DFT results

Crystal  Space group  System  Method  Remark  Result  experiment
C6H13ClN2  #36  at 3 GPa  HSE06+D3(BJ)  doubtful  hole effective mass (harmonic mean over directions) 5.226 m_e  -
AlPO4  P21  -  DFT-LDA  -  computed band gap 5.65 eV  AlPO4 (phase not stated): optical gap 8.1 eV
intermetallic Lu4ZrAg5  #123  -  r2SCAN meta-GGA  -  ρ 10.18 g/cm^3; ⟨d_NN⟩ 3.035 Å; a 3.507 Å; lattice parameter c 17.65 Å; ⟨d_NN⟩ (Lu site, 8-fold coordination) 3.055 Å  -
intermetallic Au3Sn  #225  -  PET-MAD-S 1.6 (machine-learned potential)  -  average volume per atom 19.2 A^3/atom  -
intermetallic Sr2CdAl7  #115  -  r2SCAN meta-GGA  -  density of states N(E) averaged over approximately E_F ± 0.2 eV 0.201 states/eV per atom  -
NbRuSi  Pnma  -  r2SCAN meta-GGA  -  density of states N(E) averaged over approximately E_F ± 0.4 eV 0.624 states/eV per atom  -
α-krypton difluoride  #139  at 2 GPa  DFT-LDA  doubtful  hole effective mass (harmonic mean over directions) 1.739 m_e  -
Sn6Si3C  #160  -  GFN1-xTB (tight binding)  -  average volume per atom 25.5 A^3/atom  -
KLaZrSnO6  #82  ε_biax = -2% in the (110) plane  CHGNet 0.3.0 (machine-learned potential)  -  average volume per atom 13.7 A^3/atom  -
RuO4 (ruthenium tetroxide)  #15  -1.5% uniaxial deformation along [100]  HSE06+D3(BJ)  -  optical absorption threshold at 10 per micron 3.660 eV; power reflection coefficient at 589 nm 18.41 %; real part of the complex refractive index at 589 nm 2.503; extinction coefficient at 589 nm 0.000; real part of the complex refractive index at 193 nm 2.763; extinction coefficient at 193 nm 1.360  -
Re2S3Se  R3m  -  r2SCAN+D3(BJ)  -  density of states N(E) averaged over approximately E_F ± 0.4 eV 0.788 states/eV per atom  -
LuF3 (lutetium fluoride)  #59  -  PBE0-1/3  -  computed direct band gap 10.47 eV  -
Po3Bi2  #166  -  r2SCAN+D3(BJ)  -  a 4.499 Å; lattice parameter c 31.41 Å; ρ 9.456 g/cm^3; ⟨d_NN⟩ 3.187 Å  -
Pb2RuTaO6 (lead ruthenium tantalum oxide)  #123  at 10 GPa  TM  -  density of states N(E) averaged over approximately E_F ± 0.2 eV 0.243 states/eV per atom; spin polarisation of the electronic states near the Fermi level -67.32 %; highest spin magnetic moment among all atomic sites 0.747 μ_B  -
ilmenite-type zinc metastannate  #148  -2% uniaxial deformation along [0001]  PBEsol+D3  -  hole effective mass (harmonic mean over directions) 2.318 m_e; E(ε) − E(0) 1.904 meV/atom; uniaxial stress (+ tensile, − compressive) -3.426 GPa  -
C5H14ClN3  #14  at 6 GPa  vdW-DF3-opt2  -  average volume per atom 6.8 A^3/atom  C5H14ClN3 (P21/c) at ambient pressure: volume 8.96 Å³/atom (143 K, diffraction)